DFT results

trigonal Al4 As3 Sb1 (P3m1)
functional: HSE06+D3(BJ)
calculated largest spacing between adjacent energy levels near the Fermi level: 1.375 eV
calculated electronic gap between occupied and empty levels: 1.375 eV

trigonal S3 Se1 Ti1 Zr1 (P3m1)
functional: HSE06
calculated largest spacing between adjacent energy levels near the Fermi level: 0.667 eV
calculated electronic gap between occupied and empty levels: 0.667 eV

α-Ga2O3 (R-3c), In substituting for Ga, 1 in 16
functional: HSE06@PBE
calculated largest spacing between adjacent energy levels near the Fermi level: 3.802 eV
calculated electronic gap between occupied and empty levels: 3.802 eV
experiment: undoped Ga2O3 (α, corundum, R-3c): band gap = 5.1 eV

cubic manganese chromite (MnCr<sub>2</sub>O<sub>4</sub>) (F-43m), point defect V<sub>Cr</sub><sup>0</sup>, periodic cell with 28 atoms
functional: PBE+U
calculated largest spacing between adjacent energy levels near the Fermi level: 1.322 eV
calculated electronic gap between occupied and empty levels: 0.084 eV
experiment: undoped MnCr2O4 (Fd-3m): band gap = 2.5 eV (single crystal, 10 K, optical conductivity onset from reflectivity)

orthorhombic PZT 50/50 (Pb<sub>2</sub>ZrTiO<sub>6</sub>) (Pmm2)
functional: MS2
calculated largest spacing between adjacent energy levels near the Fermi level: 2.420 eV
calculated electronic gap between occupied and empty levels: 2.420 eV

tetragonal HZO (HfZrO<sub>4</sub>) (I4<sub>1</sub>/a), point defect Zr<sub>i</sub><sup>0</sup>, periodic cell with 24 atoms
functional: HSE06@PBE
calculated largest spacing between adjacent energy levels near the Fermi level: 2.910 eV
calculated electronic gap between occupied and empty levels: 1.254 eV

CdSe (Cmc21), under -0.8% of biaxial strain in the (11-20) plane
functional: r²SCAN
calculated largest spacing between adjacent energy levels near the Fermi level: 1.157 eV
calculated electronic gap between occupied and empty levels: 1.157 eV
experiment: unstrained CdSe (hexagonal (α)): band gap = 1.7 eV (direct)

trigonal Al1 Ga2 N3 (P3m1), point defect Hg<sub>Ga</sub> (site 2 of 2), 1-in-8 replacement
functional: HSE06
calculated largest spacing between adjacent energy levels near the Fermi level: 1.458 eV
calculated electronic gap between occupied and empty levels: 0.000 eV
total magnetic moment per cell: 1 Bohr magnetons
largest atomic spin magnetic moment: 0.248 Bohr magnetons
experiment: Al1 Ga2 N3 (alloy, P63mc): band gap = 4.09 eV (film, photoluminescence peak)

hexagonal Se1 Te1 W1 (P-6m2)
functional: HSE06@PBE
calculated largest spacing between adjacent energy levels near the Fermi level: 1.076 eV
calculated electronic gap between occupied and empty levels: 1.076 eV

stannite Cu2ZnGeS4 (I-42m)
functional: r2SCAN+rVV10
calculated largest spacing between adjacent energy levels near the Fermi level: 0.787 eV
calculated electronic gap between occupied and empty levels: 0.787 eV
experiment: band gap = 2.25 eV (stannite, 300 K, direct)

InGaZnO4 (Imma), neutral O interstitial, 28-atom cell
functional: PBE0@PBE
calculated largest spacing between adjacent energy levels near the Fermi level: 3.779 eV
calculated electronic gap between occupied and empty levels: 3.779 eV
experiment: undoped InGaZnO4 (phase not stated): band gap = 3.4 eV

BaCd2P2 (P-3m1)
functional: HSE06@PBE
calculated largest spacing between adjacent energy levels near the Fermi level: 1.501 eV
calculated electronic gap between occupied and empty levels: 1.501 eV
experiment: band gap = 1.46 eV (powder, photoluminescence)